DFT results

crystal & symmetry & case & theory & remark & result & experimental value \\
\hline
Ge$_{3}$Bi$_{2}$Te$_{6}$ & R3m & uniaxial [11$\bar{2}$0] strain of +1.5% & rVV10 & - & theoretical bandgap energy 0.00 eV & unstrained Ge3Bi2Te6 (R-3m): band gap 0.24 eV (0 K, intrinsic conductivity against temperature) \\
CoRu$_{2}$Sb (cobalt ruthenium antimonide) & Fm$\bar{3}$m & - & DFT (r2SCAN) & - & total magnetic moment per atom 0.59 μB/atom & - \\
Ni3Pt4Cu & P4/mmm & - & DFT (LDA) & doubtful: it includes the strain energy of another functional's geometry & formation energy -0.07 eV/atom & - \\
Si$_{3}$As$_{4}$ & P$\bar{4}$3m & ε = -4.5% along [111], all other strain components zero & PET-MAD-S 1.6 (machine-learned potential) & - & minimum optical phonon frequency ω$_{min}$ at the Γ point (imaginary modes negative) 96.30 1/cm & - \\
CS$_{2}$ & Cmce & - & HSE06+D3 & doubtful: two programs disagree under rVV10 & length of lattice vector c 9.629 Å & a = 6.344, b = 5.524, c = 8.997 Å (single crystal, 143 K, single-crystal X-ray diffraction, on the paper's own axes) \\
CO$_{2}$-I & - & 1.5 GPa & r2SCAN+D3(BJ) & - & effective mass of electrons 0.72 m₀ & - \\
Li$_{2}$TeCl$_{6}$ & P$\bar{3}$1c & - & HSE12 & - & theoretical bandgap energy 4.01 eV & - \\
ZnSiO3 & R32 & -0.5% biaxial strain in the (0001) plane & DFT (PBEsol) & without LO-TO splitting & highest Γ-point phonon frequency 803 1/cm & - \\
Ba2SrO3 & C2/m & C2/m order & DFT (LDA) & - & formation energy -3.05 eV/atom & - \\
intermetallic MnCo$_{2}$In & Fm$\bar{3}$m & using the MnCo$_{2}$Al cell parameters & DFT (r2SCAN) & - & average DOS within approximately ±0.2 eV of the Fermi level 0.687 states/eV per atom; average electron speed at the Fermi level 2.725 10⁵ m/s; electron spin polarization in an energy window around E$_{F}$ 4.16 %; shear modulus (VRH average) 121.5 GPa; E$_{Hill}$ 322.0 GPa; elastic modulus C$_{11}$ 392.3 GPa & - \\
NbVRu3Sn2 & R3m & - & PET-OMAD-S (machine-learned potential) & - & shear modulus (VRH average) 77.76 GPa; E$_{Hill}$ 205.9 GPa; elastic modulus C$_{11}$ 296.0 GPa; elastic modulus C$_{12}$ 150.7 GPa; elastic modulus C$_{13}$ 138.6 GPa; elastic modulus C$_{33}$ 304.2 GPa & - \\
Cu$_{2}$GeS$_{3}$ & Imm2 & +1% equibiaxial strain in (001) & vdW-DF3-opt1 & - & average DOS within approximately ±0.2 eV of the Fermi level 0.107 states/eV per atom & - \\
Y$_{2}$ScInN$_{4}$ (yttrium scandium indium nitride) & C2/m & - & DFT (PBEsol) & - & minimum optical phonon frequency ω$_{min}$ at the Γ point (imaginary modes negative) 110.5 1/cm; ε$_{∞}$ (isotropic average) 9.529; static refractive index n(0) averaged over directions 3.087 & - \\
Cd$_{6}$BeTe$_{7}$ (cadmium beryllium telluride) & R3m & - & DFT (PBEsol) & - & effective mass of electrons 0.07 m₀ & - \\
intermetallic TiCo & Pm$\bar{3}$m & +1% equibiaxial strain in (110) & DFT (PBEsol) & - & theoretical density 6.913 g/cm^3; mean NN distance 2.537 Å; shortest Co–neighbor distance in the first coordination shell 2.537 Å; maximum distance from Co to its first-shell neighbors 2.572 Å; ε$_{⊥}$ (normal to the (110) plane) -1.047 % & - \\
intermetallic Ta$_{3}$Mn$_{2}$Ag & P4/mmm & - & hybrid DFT (HSE06) & - & average DOS within approximately ±0.2 eV of the Fermi level 0.623 states/eV per atom & - \\
intermetallic Ba$_{2}$IrNiZn$_{6}$ & R$\bar{3}$m & - & PBEsol+DMFT & - & maximum dynamically screened moment of a d shell in the paramagnetic state 0.032 μB; highest instantaneous on-site magnetic moment of the d electrons 0.863 μB; quasiparticle mass enhancement factor m*/m$_{b}$ 1.024 & - \\
KAlSeS & C2 & - & hybrid DFT (HSE06) & - & cell length a 8.159 Å; b lattice parameter 11.10 Å; length of lattice vector c 5.954 Å; theoretical density 2.503 g/cm^3; mean NN distance 2.553 Å & - \\
C$_{2}$H$_{6}$Hg$_{2}$O$_{6}$S$_{2}$ & C2/c & - & MS0 & - & hole eff. mass (directional harmonic avg.) 1.927 m₀ & - \\
intermetallic YZr$_{2}$Au$_{4}$Zn & R$\bar{3}$m & - & DFT (r2SCAN) & - & average DOS within approximately ±0.2 eV of the Fermi level 0.671 states/eV per atom & - \\
intermetallic Ti$_{2}$Co$_{3}$Al & R$\bar{3}$m & - & DFT (PBEsol) & - & minimum optical phonon frequency ω$_{min}$ at the Γ point (imaginary modes negative) 43.03 1/cm & - \\
VTl$_{2}$F$_{4}$ (vanadium thallium fluoride) & I4/mmm & - & hybrid DFT (HSE06) & - & total magnetic moment per atom 0.43 μB/atom & - \\
intermetallic Mn$_{2}$Pt$_{5}$Co & P3m1 & - & DFT (PBEsol) & - & cell length a 2.733 Å; length of lattice vector c 17.49 Å; theoretical density 16.79 g/cm^3; mean NN distance 2.597 Å; shortest Co–neighbor distance in the first coordination shell 2.443 Å; maximum distance from Co to its first-shell neighbors 2.733 Å & - \\
CuRhF$_{6}$ (copper rhodium fluoride) & P$\bar{3}$1c & - & DFT (r2SCAN) & - & volume per atom 11.2 A^3/atom & - \\
intermetallic Mg$_{2}$GdAg & I4/mmm & - & HSEsol & - & average DOS within approximately ±0.4 eV of the Fermi level 0.386 states/eV per atom; largest atomic spin magnetic moment 7.370 μB & - \\
C$_{2}$H$_{4}$S$_{2}$ & Pna2$_{1}$ & under +0.75% shear between [010] and [100] & HSE06+D3 & doubtful: the cell may not be fully relaxed & effective mass of electrons 2.37 m₀ & - \\
CdCrO$_{6}$I & P312 & - & DFT (PBEsol) & - & volume per atom 12.1 A^3/atom & - \\
GaBSi$_{4}$P$_{2}$ & I$\bar{4}$ & - & HSE12 & - & theoretical minimum direct band gap 1.077 eV & - \\
AlBN2 & P-4m2 & +3% biaxial strain in the (110) plane, other dimensions held & WC & - & hole eff. mass (directional harmonic avg.) 0.827 m₀ & - \\
intermetallic Ir$_{3}$CuAl$_{6}$ & P3m1 & -1% equibiaxial strain in (0001) & DFT (r2SCAN) & - & volume per atom 15.2 A^3/atom & - \\
VPtS2Se2 & Pm & on the lattice of TaPtS2Se2 & HSE06+D3(BJ) & doubtful & theoretical bandgap energy 0.82 eV & - \\
AgCu$_{5}$P (silver copper phosphide) & P4/mmm & under biaxial strain of +2.4% in the (100) plane, other dimensions fixed & vdW-DF2 & - & average DOS within approximately ±0.2 eV of the Fermi level 0.367 states/eV per atom; strain energy per atom 9.123 meV per atom; average in-plane normal stress (+ tensile, − compressive) 3.749 GPa & - \\